How well do first-principles methods describe inverse perovskite Yb3PbO?

Volume
- calculated, r²SCAN: 21.97 Å³/atom
- calculated, r2SCAN+rVV10: 21.55 Å³/atom
- measured: 22.94 Å³/atom (diffraction)